Computed values

Y2ScInN4 [I-4m2] | PET-MAD-S 1.6 (machine-learned potential) (remark: without LO-TO splitting) | highest Γ-point phonon frequency: 465 1/cm
CuAu-I ordered InGaAs2 [P-4m2], uniaxially strained by -1.5% along [110] | PET-MAD-S 1.6 (machine-learned potential) (remark: without LO-TO splitting) | highest Γ-point phonon frequency: 240 1/cm
NaCl-type InAs, +1.6% (111) biaxial strain, out-of-plane dimension fixed | SevenNet-l3i5 (machine-learned potential) (remark: without LO-TO splitting) | highest Γ-point phonon frequency: 30 1/cm [observed: unstrained InAs (zincblende, F-43m): highest zone-centre phonon = 217.4 cm⁻¹ (300 K, polarized micro-Raman)]
W2MoSi6 [C222], (100)-plane biaxial strain: +2.4% | DFT-r2SCAN (remark: without LO-TO splitting) | highest Γ-point phonon frequency: 402 1/cm
GaTe, freestanding sheet | rSCAN (remark: without LO-TO splitting) | highest Γ-point phonon frequency: 290 1/cm
GaInN2 [P-4m2], at p = 1.5 GPa | DFT (LDA) (remark: without LO-TO splitting) | highest Γ-point phonon frequency: 634 1/cm
Zr4TiO10 [R-3m] | rigid-ion Morse (force field) (remark: without LO-TO splitting) | highest Γ-point phonon frequency: 755 1/cm
BaPbZr2O6 [Cm] | MACE-MPA-0+D3(BJ) (machine-learned potential) (remark: doubtful; without LO-TO splitting) | highest Γ-point phonon frequency: 722 1/cm
AgGaSeTe [P-6m2] | PBE+D3(BJ) (remark: without LO-TO splitting) | highest Γ-point phonon frequency: 266 1/cm
TiAlN2 [P-4m2] | SevenNet-l3i5 (machine-learned potential) (remark: without LO-TO splitting) | highest Γ-point phonon frequency: 619 1/cm
rutile GeO2, uniaxially strained by +0.75% along [110] | PET-OMat-S (machine-learned potential) (remark: without LO-TO splitting) | highest Γ-point phonon frequency: 774 1/cm [observed: unstrained GeO2 (rutile, P42/mnm): highest zone-centre phonon = 870 cm⁻¹ (B2g Raman)]
TiWAs2 [Imm2], (010)-plane biaxial strain: +1% | DFT-PBEsol (remark: without LO-TO splitting) | highest Γ-point phonon frequency: 332 1/cm
GaBAsSb [R3m] | PBE+D3(BJ) (remark: without LO-TO splitting) | highest Γ-point phonon frequency: 607 1/cm
rock-salt PbTe [Fm-3m] | DFT-PBEsol (remark: without LO-TO splitting) | highest Γ-point phonon frequency: 46 1/cm [observed: highest zone-centre phonon = 31.46 cm⁻¹ (rocksalt, 296 K, inelastic neutron scattering)]
GaNbC2 [P63mc], using the GaVC2 cell parameters | DFT-PBE (remark: without LO-TO splitting) | highest Γ-point phonon frequency: 828 1/cm
Hf6C5 [C2/m] | PET-OMAD-S (machine-learned potential) (remark: without LO-TO splitting) | highest Γ-point phonon frequency: 662 1/cm
WMo3N4 [P-6m2] | PET-OMat-S (machine-learned potential) (remark: without LO-TO splitting) | highest Γ-point phonon frequency: 596 1/cm
Ag3In [P-3m1], (0001)-plane biaxial strain: -2.4% | DFT-r2SCAN (remark: without LO-TO splitting) | highest Γ-point phonon frequency: 160 1/cm
Ga2AsBr [R3m], -1% biaxial strain in the (0001) plane | rev-vdW-DF2 (remark: without LO-TO splitting) | highest Γ-point phonon frequency: 273 1/cm
merenskyite (PdTe2), +3.38% [1-100]/[0001] shear strain | PET-OMAD-S (machine-learned potential) (remark: without LO-TO splitting) | highest Γ-point phonon frequency: 182 1/cm
Cu3Au-type Cu3Pt | SevenNet-0 (machine-learned potential) (remark: without LO-TO splitting) | highest Γ-point phonon frequency: 215 1/cm
4H-ZnS | Stillinger-Weber (force field) (remark: without LO-TO splitting) | highest Γ-point phonon frequency: 473 1/cm [observed: ZnS (F-43m): highest zone-centre phonon = 277.5 cm⁻¹ (16 K, Raman scattering)]
Au3Cu [Pm-3m], (001)-plane biaxial strain: +1% | PET-OMat-S (machine-learned potential) (remark: without LO-TO splitting) | highest Γ-point phonon frequency: 153 1/cm
PbHgS2 [P-4m2] | DFT-r2SCAN (remark: without LO-TO splitting) | highest Γ-point phonon frequency: 251 1/cm
Ta3Ti2C5 [C2/m] | PET-OMat-S (machine-learned potential) (remark: without LO-TO splitting) | highest Γ-point phonon frequency: 662 1/cm
AlNbO4 [P21/c] | DFT-PBEsol (remark: without LO-TO splitting) | highest Γ-point phonon frequency: 730 1/cm
CsCl-type RuSi [Pm-3m], using the RuAl cell parameters | MACE-MPA-0 (machine-learned potential) (remark: without LO-TO splitting) | highest Γ-point phonon frequency: 168 1/cm
Al3PAsSb [Cm] | PET-OMat-S+D3(BJ) (machine-learned potential) (remark: without LO-TO splitting) | highest Γ-point phonon frequency: 419 1/cm
Cu4OS [P-43m] | DFT-PBEsol (remark: without LO-TO splitting) | highest Γ-point phonon frequency: 603 1/cm
YInN2 [P4/mmm] | MACE-MPA-0 (machine-learned potential) (remark: without LO-TO splitting) | highest Γ-point phonon frequency: 431 1/cm
BiSb [R3m], +4.5% biaxial strain in the (11-20) plane | PBE+D3(BJ) (remark: without LO-TO splitting) | highest Γ-point phonon frequency: 127 1/cm
Hf3Nb2O10 [I4/mmm] | MACE-MPA-0 (machine-learned potential) (remark: without LO-TO splitting) | highest Γ-point phonon frequency: 661 1/cm